Task: estimate the DFT (PBEsol) result for Hf2Mn4Al3 (P-3m1).
Answer: net magnetization 0.33 μ_B/atom

Q: What does DFT (PBEsol) give for MnCo5Ga6 (Cmmm, #65) (on the lattice of MnCo5Al6)?
A: The mean nearest-neighbor separation is 2.442 Å and the avg. NN distance at the Ga site (8 neighbors) is 2.457 Å.

Q: What does r2SCAN+D3(BJ) give for Sc4Se3Te3 (R-3m, #166) (+1.5% biaxial strain in the (0001) plane, other dimensions held)?
A: The reciprocal of the direction-averaged inverse hole effective mass is 0.350 m_0, the strain-induced change in total energy is 3.932 meV/atom and the average in-plane stress (tensile positive) is 1.624 GPa.

Task: estimate the r2SCAN meta-GGA result for FeB-type MnB (Pnma) (-0.75% uniaxial strain along [010]).
Answer: net magnetization 1.01 μ_B/atom
Experimentally, unstrained MnB (Pnma) has a saturation moment per atom of 0.9153 μB (polycrystal, 96.2% dense, 5 K, SQUID magnetometry).

Task: estimate the r2SCAN meta-GGA result for Ir5NiSi6 (C2/m, #12).
Answer: theoretical E_gap 0.00 eV

Q: What does r2SCAN meta-GGA give for Co2PtGeSi2 (P4/mmm, #123) (on the lattice of Co2NiGeSi2)?
A: The D(E) averaged from about 0.2 eV below to about 0.2 eV above EF is 0.762 states/eV per atom.

Q: What does r2SCAN+D3(BJ) give for C29H23OP (Cc) (at 0.5 GPa)?
A: The volume per atom is 9.6 Å^3/atom.
When C29H23OP (Cc) at ambient pressure is measured, the volume is 10.57 Å³/atom (273 K, diffraction).

Task: estimate the DFT (PBEsol) result for KLuO2 (P6_3/mmc, #194).
Answer: lowest zone-centre optic mode frequency (negative when imaginary) 40.93 1/cm